DFT results

With PBEsol, we obtain for PtIrSi (space group Pm, #6) a D<sub>calc</sub> of 16.12 g cm⁻³, a mean nearest-neighbour distance of 2.386 Å, a lattice parameter a of 6.149 Å, a unit cell dimension b of 3.727 Å, a c-axis length of 6.152 Å and a conventional unit-cell parameter β of 114.5 °.
Calculations on SnZrSe<sub>4</sub> (space group I-4, #82) (under biaxial strain of +1% in the (001) plane) with HSE06@PBE yield a calculated smallest valence-to-conduction band gap at the same k-point of 2.115 eV.
With r²SCAN, we obtain for GaAl2N3 (space group C222) (at 5 GPa) a lattice parameter a of 4.382 Å, a unit cell dimension b of 13.14 Å, a c-axis length of 4.374 Å, a D<sub>calc</sub> of 4.370 g cm⁻³, a mean nearest-neighbour distance of 1.885 Å and a shortest Ga–neighbor distance in the first coordination shell of 1.935 Å.
With MACE-MPA-0 (machine-learned potential), we obtain for Mg<sub>7</sub>MnAs<sub>4</sub> (space group P-42m, #111) a wavenumber of the lowest-lying optical phonon at the Brillouin zone centre (negative if imaginary) of -62.16 cm^-1.
Calculations on NbReS4 (space group P-3m1) with PBE+D3(BJ) yield a magnetic moment of 0.07 μB/atom.
With mBJ, we obtain for Mg<sub>4</sub>Zn<sub>3</sub>O<sub>7</sub> (space group R3m, #160) (under biaxial strain of -0.5% in the (0001) plane) a calculated smallest valence-to-conduction band gap at the same k-point of 4.227 eV.
Calculations on ordered CdS<sub>0.8</sub>Se<sub>0.2</sub> (space group R3m, #160) with PBE yield a hole eff. mass (directional harmonic avg.) of 0.338 m_0.
With PBEsol, we obtain for ordered W<sub>0.5</sub>Mo<sub>0.5</sub>N (space group P6<sub>3</sub>/mmc, #194) (uniaxial strain ε = +1.5% along [0001]) a density of states within about 0.2 eV of the Fermi energy of 0.375 states/eV per atom, an elastic strain energy of 4.591 meV/atom and a stress along the uniaxial loading direction (positive for tension) of 10.07 GPa.
Calculations on HfW<sub>4</sub>NbC<sub>6</sub> (space group P3m1, #156) with PBEsol yield a formation enthalpy of -0.16 eV/atom.
With r2SCAN+SOC, we obtain for ThPb (space group Pm-3m, #221) a density of states within about 0.2 eV of the Fermi energy of 1.289 states/eV per atom.
With PBE+D3(BJ), we obtain for ordered ZnS<sub>0.5</sub>Se<sub>0.5</sub> (space group P-4m2, #115) (under biaxial strain of -0.75% in the (110) plane) a V/N of 20.8 Å^3/atom.
With RPBE+D4, we obtain for zinc-blende GaN a V/N of 11.2 Å^3/atom. Measurements on GaN (P63mc) find a volume of 11.52 Å³/atom (diffraction).